Simulation summary

| Formula | Symmetry | System | lab value | Functional | Result |
|---|---|---|---|---|---|
| tetragonal LaIrSi3 | #107 | (110) biaxial strain, ε = -0.75% | unstrained LaIrSi3 (I4mm): volume 17.99 Å³/atom (diffraction) | DFT-PBEsol | V/N 17.6 Å3/atom |
| cubic CaTlBi | #216 | - | - | DFT-PBEsol | V/N 33.7 Å3/atom |
| Y2Mn2AlSb | Amm2 | - | - | RPBE | magnetization M 1.00 μ_B/atom |
| trigonal ordered Ge0.2Si0.8C | #156 | in the unit cell of SnSi4C5 | - | HSE06@PBE | computed VBM–CBM gap 2.40 eV |